Compound & Space group & Case & observed & Method & Volume per atom [Å³ per atom] \\
\hline
monoclinic Ga$_3$AlN$_2$P$_2$ & Cm & -0.75% [010] uniaxial strain & - & PET-OMat-S+D3(BJ) (machine-learned potential) & 15.2 \\
D022 TaPd$_3$ & - & +3% isotropic strain within the (001) plane & unstrained TaPd3 (I4/mmm): volume 15.01 Å³/atom (diffraction) & GGA-PBEsol & 15.3 \\
CdZnS2 & R3m & - & - & HSE06 & 22.6 \\
cubic NaLi$_2$P & Fm-3m & - & - & mBEEF & 14.6 \\